Simulation summary

When Hg₂PoTe (No. 123) is calculated with r²SCAN (remark: without LO-TO splitting), the highest zone-center phonon is 111 cm-1. We ran SevenNet-l3i5 (machine-learned potential) on EuPd6Bi (Cmmm) (remark: without LO-TO splitting) and found that its highest zone-center phonon is 146 cm-1. We ran r²SCAN on Ga₂Sr (No. 191) (+4.5% [11̄00] uniaxial strain, lateral dimensions fixed) (remark: without LO-TO splitting) and found that its highest zone-center phonon is 206 cm-1. When Na₂LiF₆ (No. 150) is calculated with SevenNet-l3i5 (machine-learned potential) (remark: doubtful: it relaxed to a cell whose proportions differ from the given one's by over 8%; without LO-TO splitting), the highest zone-center phonon is 504 cm-1. When SnGa₂Si₃O₁₁ (No. 1) is calculated with MACE-MPA-0+D3(BJ) (machine-learned potential) (remark: without LO-TO splitting), the highest zone-center phonon is 1060 cm-1. We ran PET-OMat-S (machine-learned potential) on In2Ge5 (R-3m) (remark: without LO-TO splitting) and found that its highest zone-center phonon is 155 cm-1. We ran GFN1-xTB (tight binding) on Mo₂SSe₃ (No. 156) ((0001)-plane biaxial strain: +1.5%) (remark: doubtful: it relaxed to a cell whose proportions differ from the given one's by over 8%; without LO-TO splitting) and found that its highest zone-center phonon is 353 cm-1. When MgS (No. 186) is calculated with PBEsol (remark: without LO-TO splitting), the highest zone-center phonon is 394 cm-1. In experiments on MgS (Fm-3m), the highest zone-centre phonon is 240 cm⁻¹ (infrared spectroscopy). When ZnBePbSe₃ (No. 156) is calculated with PET-OMat-S (machine-learned potential) (remark: without LO-TO splitting), the highest zone-center phonon is 407 cm-1. When AlIn₂P₂Sb (No. 164) is calculated with optB88-vdW (remark: without LO-TO splitting), the highest zone-center phonon is 253 cm-1. When Al₄AuCo₂ (No. 44) is calculated with MACE-MPA-0 (machine-learned potential) (remark: doubtful: it relaxed to a cell whose proportions differ from the given one's by over 8%; without LO-TO splitting), the highest zone-center phonon is 359 cm-1. When C₄H₇I₂NTe₂ (No. 9) is calculated with r²SCAN (remark: without LO-TO splitting), the highest zone-center phonon is 3169 cm-1.